Computed values

PBE gives Sr3ZrSn2O9 [Cmmm] (+2% biaxial strain in the (010) plane) a calculated energy band gap of 2.20 eV.
AM05 gives HgCd2F6 [P-3m1] (-1.5% (0001) biaxial strain) a calculated energy band gap of 1.85 eV.
PBEsol gives AlGa5P6 [Cm] (ε_biax = +2% in the (001) plane, all other strains zero) a calculated energy band gap of 1.30 eV.
LDA gives hexagonal diamond Si (ε_[1-100] = -1.2%, uniaxial) (remark: doubtful: the gap is so narrow that the bands may be crossed or inverted) a calculated energy band gap of 0.12 eV. When unstrained Si (4-layer polytype, P63/mmc) is measured, the band gap is 1.2 eV (optical transmission).